## C20H17N3O3 (space group P1), P = 1 GPa
HSE06+D3(BJ) results
calculated smallest valence-to-conduction band gap at the same k-point: 4.095 eV

## Ga2Zn3CdAg2S8 (space group P1), uniaxial ε_[010] = +3%, ε_⊥ = 0
DFT (PBEsol) results
calculated smallest valence-to-conduction band gap at the same k-point: 1.322 eV

## ZnP2 (space group Pna21), at 20 GPa
M05-2X results
calculated smallest valence-to-conduction band gap at the same k-point: 4.495 eV
measured: ZnP2 (P41212) at ambient pressure: smallest direct gap 2.46 eV (optical spectra)

## SnHf4S4Se6 (space group P3m1)
rev-vdW-DF2 results
calculated smallest valence-to-conduction band gap at the same k-point: 0.873 eV

## BiInCs2Br6 (space group Fm-3m), biaxially strained by +2% in the (001) plane
evGW0@PBEsol results
calculated smallest valence-to-conduction band gap at the same k-point: 1.933 eV

## Mg2PbO4 (space group C2/m)
DFT-LDA results
calculated smallest valence-to-conduction band gap at the same k-point: 1.214 eV

## ordered In0.25Al0.75P (space group Amm2), biaxially strained by +2% in the (100) plane
evGW0@PBEsol results
calculated smallest valence-to-conduction band gap at the same k-point: 1.986 eV

## BaSrO4 (space group C2/m), at 12 GPa
evGW@r2SCAN results
calculated smallest valence-to-conduction band gap at the same k-point: 5.179 eV
median optical excitation energy: 13.28 eV

## PbGe3SSe3 (space group Cm), under uniaxial strain of -2.25% in the [010] direction
HSE06 hybrid DFT results
calculated smallest valence-to-conduction band gap at the same k-point: 0.851 eV
energy relative to the unstrained structure: 2.200 meV per atom
uniaxial stress σ (positive in tension): -1.228 GPa

## Zn4CdS2Te3 (space group Cm)
r2SCAN meta-GGA results
calculated smallest valence-to-conduction band gap at the same k-point: 1.436 eV

## C11H12FIN4O3 (space group P1), P = 1 GPa
HSE12s+SOC results
calculated smallest valence-to-conduction band gap at the same k-point: 3.944 eV
m_h* (harmonic average over directions): 2.099 m0

## Si2ZrGeO8 (space group I-42m)
r2SCAN meta-GGA results
remark: doubtful
calculated smallest valence-to-conduction band gap at the same k-point: 4.460 eV

## SnGeSSe3 (space group P3m1), biaxially strained by +1.6% in the (0001) plane
HSE12s results
calculated smallest valence-to-conduction band gap at the same k-point: 1.122 eV

## Ga4CaO7 (space group C2/c), under uniaxial strain of +1.5% in the [010] direction
HSE06 hybrid DFT results
calculated smallest valence-to-conduction band gap at the same k-point: 4.374 eV

## pyrite-type platinum pernitride
r2SCAN meta-GGA results
calculated smallest valence-to-conduction band gap at the same k-point: 1.941 eV

## C22H16N2 (space group P21/c)
DFT-LDA results
calculated smallest valence-to-conduction band gap at the same k-point: 2.147 eV